U$_{2}$RuC$_{2}$ in I4/mmm, tetragonal, spin-paired calculation | r²SCAN | D$_{calc}$: 13.65 g cm⁻³ | atomization energy per atom: 6.77 eV per atom | Fermi-level density of states: 1.521 per eV per atom
LiMgAuSn in F-43m, cubic | r²SCAN | atomic volume: 18 Å³ per atom; vs lab value: volume = 16.89 Å³/atom (diffraction)
orthorhombic CaHfO3 in Pnma | r2SCAN+rVV10 | D$_{calc}$: 7.03 g cm⁻³ | signed distance to the hull of all other phases (positive above): -38 meV atom⁻¹ | atomization energy per atom: 7.20 eV per atom
MgGeTe$_{2}$ in P-3m1, trigonal, (01-11) surface | r2SCAN+rVV10 | surface energy γ: 0.4 J/m^2